Calculated properties

* AgBi2InO7 (space group I-4m2, no. 119), pressure: 2.5 GPa: PBEsol lattice parameter along the a axis 4.122 angstrom, unit-cell parameter c 18.67 angstrom, calculated density 7.878 g/cm³, average nearest-neighbor distance ⟨d_NN⟩ 2.148 angstrom, In-site bond length averaged over the 8 nearest neighbours 2.531 angstrom
* Co11Mo2NiTa2 (space group Amm2, no. 38), (001) plane strained biaxially by -0.75%: PBE density of states within about 0.4 eV of the Fermi energy 0.893 states/eV per atom, spin polarization near the Fermi level -5.41 %, maximum site-projected spin moment 0.277 μB
* Hg7S4Se3 (space group R3m): PET-OMAD-S+D3(BJ) (machine-learned potential) lowest zone-center optical phonon frequency (negative if imaginary) 11.87 cm⁻¹
* alpha-NbPd3: PBEsol ρλ figure of merit for basal-plane transport 11.54 10⁻¹⁶ Ω m², ρλ along the c-axis 17.96 10⁻¹⁶ Ω m²
* ordered VSe0.5Te1.5 (space group P3m1, no. 156): LDA (remark: doubtful: it includes the strain energy of another functional's geometry) formation energy -0.37 eV atom⁻¹
* Ni2O4Zn (space group I41/a, no. 88): LDA+U density of states within about 0.4 eV of the Fermi energy 0.388 states/eV per atom, spin polarization near the Fermi level 99.98 %, maximum site-projected spin moment 1.298 μB
* InNTi3 (space group Pm-3m, no. 221), +2.25% [110] uniaxial strain: PBE V/N 14.9 Å3/atom
* tetragonal S2Si: PBEsol computed bandgap 2.90 eV
* Ba2O9SrZr3 (space group Pmm2, no. 25), fixed Ba2SrTi3O9 cell: PBE average nearest-neighbor distance ⟨d_NN⟩ 2.141 angstrom, Zr-site bond length averaged over the 5 nearest neighbours 1.997 angstrom
* cubic perovskite O3PbTi: B3LYP computed bandgap 3.11 eV
* LuYTi2O6 (space group P4/mmm): SevenNet-0 (machine-learned potential) V/N 11.7 Å3/atom
* InGaAsSb (space group Ima2): r2SCAN V/N 28.7 Å3/atom
* 3R-S2W (space group R3m, no. 160), (0001) plane strained biaxially by -2.25%: PBE+D3(BJ) orientationally averaged effective hole mass (harmonic average) 0.732 m0, strain energy per atom 17.69 meV per atom, mean biaxial stress (tension positive) -7.390 GPa [experiment: S2W (single layer, P63/mmc): hole mass 0.4 m_e (monolayer, film, 110 K, ARPES)]
* MgCo3O4 (space group Amm2): MACE-MPA-0 (machine-learned potential) (remark: not the ground state) lowest zone-center optical phonon frequency (negative if imaginary) 25.59 cm⁻¹
* C2TaV (space group P-6, no. 174): WC density of states within about 0.4 eV of the Fermi energy 0.497 states/eV per atom
* ordered Sn0.25Si0.25Ge0.5 (space group P3m1, no. 156), (0001) plane strained biaxially by -1%: PBE density of states within about 0.2 eV of the Fermi energy 0.089 states/eV per atom, strain energy per atom 2.420 meV per atom, mean biaxial stress (tension positive) -1.399 GPa
* O6SnTi2 (space group C2, no. 5), (001) plane strained biaxially by +1%: PBE0 computed bandgap 6.07 eV
* CuAu-ordered InGaP2 (space group P-4m2): PBEsol bulk elastic modulus 75 GPa
* NaSbSeTe (space group R3m, no. 160): r2SCAN computed min. direct gap 1.485 eV
* cubic F3KMn, +2% (001) biaxial strain, out-of-plane dimension fixed: PET-OMat-S (machine-learned potential) strain energy per atom 5.265 meV per atom, mean biaxial stress (tension positive) 2.587 GPa
* RhCu2Al6 (space group I4/mmm), at 3 GPa: LDA lattice parameter along the a axis 4.008 angstrom, unit-cell parameter c 17.07 angstrom, calculated density 4.744 g/cm³, average nearest-neighbor distance ⟨d_NN⟩ 2.452 angstrom, Rh-site bond length averaged over the 8 nearest neighbours 2.476 angstrom
* CuLaOSe (space group P4/nmm, no. 129): PBEsol formation energy -2.07 eV atom⁻¹
* Ba3CoSi2O8 (space group P-3m1): PBE+U magnetic moment 0.00 μB per atom
* GaNaSTe (space group R3m, no. 160): PBEsol computed min. direct gap 0.854 eV